DFT results

crystal & symmetry & system & theory & remark & result & measured \\
\hline
LaNb2Al4 & I4/mmm & (100) surface, 3.5 Å film & PET-MAD-S 1.6 (machine-learned potential) & - & surface formation energy 1.75 J/m^2 & - \\
scandium silver aluminum germanide Sc$_{3}$AgAl$_{3}$Ge$_{2}$ & #189 & (10-10) facet, film 17.5 angstroms in thickness & HSE & - & N(E) within ~0.2 eV of E$_{F}$ 0.376 states/eV per atom & - \\
Hf$_{4}$SeS & #187 & $\mathrm{Zr_{Hf}}$ center (3-fold site), sublattice concentration 1/16 & GGA-PBEsol & - & N(E) within ~0.4 eV of E$_{F}$ 0.478 states/eV per atom & - \\
(110)-oriented ferroelectric orthorhombic HfO$_{2}$ surface & - & film 10.9 angstroms in thickness & HSE & - & surface formation energy 1.64 J/m^2 & - \\
ScTiNi & P-62m & V substituting for Ti, 1 in 9 & HSE & doubtful: the cells may be in different spin or electronic states, so their differences needn't come from the stated change & N(E) within ~0.4 eV of E$_{F}$ 0.439 states/eV per atom & - \\
Sr$_{4}$GeSeI$_{2}$ & #10 & - & AM05 & - & calculated largest gap near E$_{F}$ 0.433 eV; calculated energy gap between occupied and unoccupied states 0.433 eV & - \\
magnesium gallium aluminum oxide Mg$_{2}$GaAl$_{3}$O$_{8}$ & #160 & neutral $\mathrm{Mg_{Al}}$ center, supercell size: 56 atoms & TASK & - & total spin magnetic moment of the cell 0.999 μ_B; largest on-site spin moment 0.165 μ_B & - \\
Ba2ScSbO6 & Fm-3m & Sn substituting for Sb, 1 in 4 & HSE & doubtful: the moment doesn't fit the electron count, so bands are partly filled on this k-mesh & calculated largest gap near E$_{F}$ 4.998 eV; calculated energy gap between occupied and unoccupied states 0.000 eV; total spin magnetic moment of the cell 0.500 μ_B; largest on-site spin moment 0.066 μ_B & undoped Ba2ScSbO6 (Fm-3m): band gap 4.2 eV (powder, diffuse reflectance) \\